Simulation summary

We ran r2SCAN meta-GGA on In1 O6 Y3 (space group R-3, #148) and found that its theoretical band gap is 4.23 eV. Experiment gives Y1.5In0.5O3 (alloy, Ia-3) a band gap of 4.7 eV (film, UV-vis transmission).